formula  space group  case  method  mean atomic volume [Å³/atom]  observed
V2SiMoC4  P3m1  -1.5% biaxial strain in the (0001) plane  PBEsol  11.1  -
MgZr2In  Fm-3m  -  PET-OMAD-S (machine-learned potential)  21.1  -
tetragonal HfTi<sub>3</sub>Ga<sub>4</sub>Sb<sub>4</sub>  I4mm  -  HSE06  19.7  -
hexagonal CdSe  -  pressurized to 2 GPa  PET-MAD-S 1.6 (machine-learned potential)  27.8  CdSe (P63mc) at ambient pressure: volume = 28.05 Å³/atom (diffraction)
cubic Zn<sub>6</sub>GeO<sub>8</sub>  Fm-3m  -  r2SCAN+D3(BJ)-ATM  10.1  -
rhombohedral Sc<sub>2</sub>InAl<sub>2</sub>N<sub>5</sub>  R-3m  -  PBEsol  10.3  -
ZrO2  P42/nmc  -1% uniaxial strain along [001]  PET-MAD-S 1.6+D3(BJ) (machine-learned potential)  11.1  unstrained ZrO2 (P42/nmc): volume = 11.16 Å³/atom (diffraction)
triclinic PdSe<sub>2</sub>Br<sub>2</sub>Cl<sub>4</sub>  P-1  pressurized to 2 GPa  rVV10  25.4  -
B1 SiC  -  -  SevenNet-l3i5 (machine-learned potential)  8.3  SiC (R3m): volume = 10.34 Å³/atom (diffraction)
tetragonal MgLi<sub>2</sub>SiTe<sub>4</sub>  I-42m  -2% uniaxial deformation along [100]  PBEsol  29.5  -
TiSnTaSe6  P3m1  +1% biaxial strain in the (10-10) plane  HSE06+D3(BJ)  22.1  -
rhombohedral Rb<sub>3</sub>YBr<sub>6</sub>  R-3  -  HSE06  42.3  -
rhombohedral In<sub>2</sub>SSe<sub>2</sub>  R-3m  -  HSE06+D3  24.6  -
TiNbSi2As2  P4mm  -  rev-vdW-DF2  16.1  -
trigonal BaSi2  P-3m1  -  r2SCAN  25.6  volume = 25.20 Å³/atom (diffraction)
orthorhombic S  Cmme  pressurized to 2 GPa  LDA  19.9  S (Fddd) at ambient pressure: volume = 26.15 Å³/atom (293 K, diffraction)
Li3TaTe4  P-43m  -  PET-OMat-S (machine-learned potential)  37.0  -
rhombohedral In<sub>2</sub>GeO  R-3m  -  LDA  18.6  -
HfRu2Si2  I4/mmm  -  MS0  15.2  -
tetragonal Mg<sub>3</sub>InN<sub>3</sub>  P4/mmm  -  HSE06  12.6  -
wurtzite-derived Mg<sub>2</sub>SbN<sub>3</sub>  -  -  PET-OMAD-S (machine-learned potential)  13.6  -
monoclinic MgZnZrTiN<sub>4</sub>  P2/m  -  r2SCAN  10.6  -
hexagonal ZrSiC<sub>2</sub>  P6<sub>3</sub>mc  -  PET-OMAD-S (machine-learned potential)  13.2  -
tetragonal Zr<sub>2</sub>TiSn  P4/mmm  -  r2SCAN  20.8  -
monoclinic Ge<sub>3</sub>Si<sub>6</sub>C  Cm  -3% uniaxial deformation along [001]  r2SCAN  18.4  -
orthorhombic Rb<sub>3</sub>Na<sub>2</sub>I<sub>5</sub>  Immm  -  r2SCAN  41.8  -
tetragonal LaLu<sub>2</sub>Zn  P4mm  -  HSE06  28.7  -
TiNiPd2  P4/mmm  at 3 GPa  HSE06  13.4  -
tetragonal HfZrIn  P4/nmm  -  r2SCAN+SOC  23.1  -
monoclinic Pb<sub>5</sub>Se<sub>4</sub>Te  C2/m  +0.75% uniaxial deformation along [001]  GFN1-xTB (tight binding)  26.7  -
trigonal AgAlS<sub>2</sub>  P3m1  -  r2SCAN  18.3  volume = 18.14 Å³/atom (diffraction)
NbW2Au3  P4/mmm  -  r2SCAN  16.6  -